Simulation summary

When Sr2TiZrO6 in P4/mmm is calculated with SevenNet-0 (machine-learned potential), the ΔH_f is -3.19 eV atom⁻¹.

We ran PBE on layered LiCoO2 (+1.5% [0001] uniaxial strain) and found that its lowest ω_opt(Γ) (< 0 if imaginary) is 209.4 cm-1.

We ran PBE on Ba2TiSnO6 in Pmm2, #25 (ε_biax = +2.4% in the (100) plane) and found that its lattice parameter a is 4.050 Å, its b lattice parameter is 8.361 Å, its lattice parameter c is 4.296 Å, its crystallographic density D_x is 6.133 g/cc, its average nearest-neighbor distance is 2.164 Å and its minimum first-shell coordination distance d_min of Ba is 2.881 Å.

When orthorhombic NbPO5 ([100] axis strained by +2%, remaining dimensions unchanged) is calculated with PBEsol, the average nearest-neighbor distance is 1.643 Å, the minimum first-shell coordination distance d_min of P is 1.533 Å and the longest P–neighbour distance in the first coordination sphere is 1.552 Å.

We ran rigid-ion Morse (force field) on GeSi3O8 in Cmmm, #65 (ε_biax = +1.5% in the (001) plane) and found that its average volume per atom is 8.8 Å^3/atom.

When HfZrO4 in I-42m is calculated with PBE0, the computed bandgap energy is 6.71 eV.

Measurements on MnH2O2 (P-3m1) find a bulk modulus of 37 GPa (CdI2-type layered hydroxide, high-pressure powder XRD). We ran r²SCAN+rVV10 on pyrochroite MnH2O2 (remark: not the ground state) and found that its compression modulus is 63 GPa.

We ran PBE on Hf2ZrS6 in R-3, #148 (ε_biax = +2.25% in the (0001) plane) and found that its conduction-band effective mass is 0.72 m_0.

When MgHgSeTe in R3m, #160 is calculated with PBEsol, the arithmetic mean of the Voigt and Reuss shear moduli is 13.60 GPa, the VRH-averaged elastic modulus E is 36.84 GPa, the c11 is 69.33 GPa, the c12 is 35.78 GPa and the c13 is 27.50 GPa.

We ran PBEsol on Mg2Ni3Ga in R-3m (+1.5% uniaxial strain along [1-100]) and found that its average strain perpendicular to the loading direction is -0.349 %.

We ran r²SCAN on KLaNiO3 in C2/m, #12 and found that its magnetic moment per atom is 0.00 μB per atom.

When Sc3In2N5 in R-3m (-1.2% biaxial strain in the (0001) plane) is calculated with PBEsol, the hole eff. mass (directional harmonic avg.) is 0.402 m_0, the E_strained − E_unstrained is 5.104 meV atom⁻¹ and the mean biaxial stress (tension positive) is -5.672 GPa.